## lithium iodide [P6_3mc]
GGA-PBE results
remark: without LO-TO splitting
highest phonon wavenumber at q = 0 (without LO–TO splitting): 291 cm^-1
observed: LiI (Fm-3m): highest zone-centre phonon 144 cm⁻¹ (film, far-infrared transmission)

## Be2Zn2S3Se [P3m1]
PET-OMat-S (machine-learned potential) results
formation energy per atom: -0.83 eV per atom